Calculated properties

crystal	symmetry	case	theory	remark	least direct gap by G0W0 from r2SCAN [eV]	excess of the least direct gap over the band gap by G0W0 from r2SCAN [eV]	observed
BiBO₃	P2₁/c	start: r²SCAN	G0W0 from r2SCAN	-	5.17	0.12	-
Li₂CdSnS₄	Pmn2₁	start: r²SCAN	G0W0 from r2SCAN	-	3.76	0.00	band gap 3.26 eV (orthorhombic)
As₂SeS₂	P2₁/c	start: r²SCAN	G0W0 from r2SCAN	-	2.14	0.13	-
LiBC₄N₄	P-43m	start: r²SCAN	G0W0 from r2SCAN	-	10.92	0.13	-
DySeF	P4/nmm	start: r²SCAN	G0W0 from r2SCAN	4f levels left out	2.29	0.00	-
ZnBeGe2N4	I-4	start: r²SCAN	G0W0 from r2SCAN	-	4.13	0.00	-
tetragonal Mg₂TiO₄	-	start: r²SCAN	G0W0 from r2SCAN	-	6.15	0.00	-
Rb₃GeSe₃	C2/c	start: r²SCAN	G0W0 from r2SCAN	-	3.55	0.01	-
YSc₃O₆	Ia-3	start: r²SCAN	G0W0 from r2SCAN	-	6.31	0.06	-
HfCl₄	P2/c	-	G0W0 from r2SCAN	-	6.71	0.04	-
NdSb3Se6	P21/m	start: r²SCAN	G0W0 from r2SCAN	4f levels left out	1.31	0.09	-
Dy₂O₃	Ia-3	-	G0W0 from r2SCAN	4f levels left out	6.09	0.03	band gap 4.8 eV
Be2Ge2As3P	C2	start: r²SCAN	G0W0 from r2SCAN	-	1.89	0.37	-
K2SmF5	Pnma	-	G0W0 from r2SCAN	4f levels left out	11.28	0.00	-
BiZrO₄	P-1	start: r²SCAN	G0W0 from r2SCAN	-	2.49	0.00	-
MgGa₂GeN₄	I-42m	start: r²SCAN	G0W0 from r2SCAN	-	3.81	0.00	-
scheelite-type HfGeO₄	-	start: r²SCAN	G0W0 from r2SCAN	-	6.97	0.11	-
Li₂GeO₃	Cmc2₁	start: r²SCAN	G0W0 from r2SCAN	-	7.12	0.03	optical gap 6.0 eV
KLiO	Cmce	start: r²SCAN	G0W0 from r2SCAN	-	5.20	0.00	-
K₄Hf₅O₁₂	P-3m1	start: r²SCAN	G0W0 from r2SCAN	-	5.40	0.00	-
YInSe₂	R-3m	start: r²SCAN	G0W0 from r2SCAN	-	2.71	1.04	-
TlSmF₄	Pnma	-	G0W0 from r2SCAN	4f levels left out	6.19	0.00	-
Cd₄Te₃Se	P-43m	start: r²SCAN	G0W0 from r2SCAN	-	1.62	0.00	-
wurtzite-derived Mg2SbN3	Cmc21	start: r²SCAN	G0W0 from r2SCAN	-	3.08	0.00	-